DFT results

PBEsol+DMFT at 600 K, paramagnetic gives Li₂FeO₃ [No. 12] (double counting: following, kelvin: 600) an Eg (DMFT, paramagnetic) of 0.7 eV, a largest dynamically screened local magnetic moment along a single axis in the paramagnetic phase (DMFT) of 3.8 μ_B and a maximum DMFT instantaneous local moment √⟨m_z²⟩ of 3.92 μ_B.

DFT-r2SCAN gives aragonite CaCO3 [Pnma] a volume of 11 Å^3/atom. Experiment gives it a volume of 11.35 Å³/atom (diffraction).

DFT-HSE06 predicts that LaCuMgS3 [Cmcm] has a calculated Eg of 2.0 eV.

DFT-r2SCAN gives Cu₅Al [No. 189] a net magnetization of 0.0 Bohr magnetons per atom.

DFT-PBE gives Sr₂RuH₆ [No. 225] a bulk modulus B0 of 49 GPa.

r2SCAN+rVV10 gives Cs₄AuI₃ [No. 221] a volume of 54 Å^3/atom.

DFT-HSE06 gives rhombohedral CrBr₃ a calculated Eg of 3.0 eV. In the lab, CrBr3 (R-3) shows an optical gap of 1.68 eV (4.2 K, optical absorption).

the Hubbard-I limit (on PBEsol, with multiplets scaled to measurement) predicts that EuBiThO₅ [No. 129] has a charge transfer energy ΔCT from the occupied bands to the 4f shell of 3.4 eV and a Hubbard-I lanthanide valency of 3.

DFT-r2SCAN gives EuPdSi [No. 109] a net magnetization of 0.0 Bohr magnetons per atom.

r2SCAN+U gives CsCo₂F₇ [No. 13] a calculated smallest direct band-gap energy Eg,dir of 2.49 eV.

DFT-HSE06 predicts that Lu₂NiCoO₆ [No. 14] has a calculated Eg of 2.3 eV.

r2SCAN+rVV10 gives LiF·2H₂O [No. 5] a net magnetization of 0.0 Bohr magnetons per atom.

DFT-r2SCAN gives Lu₂Pd₂Pb [No. 127] a volume of 21 Å^3/atom. In the lab, it shows a volume of 21.07 Å³/atom (diffraction).

r2SCAN+rVV10 predicts that U₃Ni₃Sb₄ [No. 220] has an E_form of -0.6 eV atom⁻¹.

DFT-HSE06 gives BaPbTi₂O₆ [No. 160] a calculated smallest direct band-gap energy Eg,dir of 3.98 eV.

DFT-r2SCAN predicts that ZnMnO₂ [No. 33] has an E_form of -1.8 eV atom⁻¹.